Simulation summary

At the DFT (PBE) level, LaNbO4 [P-4m2] shows an average volume per atom of 12.8 Å^3/atom. As measured, LaNbO4 (C2/c) has a volume of 13.85 Å³/atom (diffraction). According to DFT (PBEsol), MgSnSTe [P4/mmm, No. 123] has an average volume per atom of 25.0 Å^3/atom. At the SevenNet-l3i5 (machine-learned potential) level, Ga6InN7 [R-3m, No. 166] (at 6 GPa) shows an average volume per atom of 10.0 Å^3/atom. According to PET-OMat-S (machine-learned potential), Ge5Si3 [P3m1, No. 156] (-1.2% uniaxial strain along [0001]) has an average volume per atom of 22.2 Å^3/atom.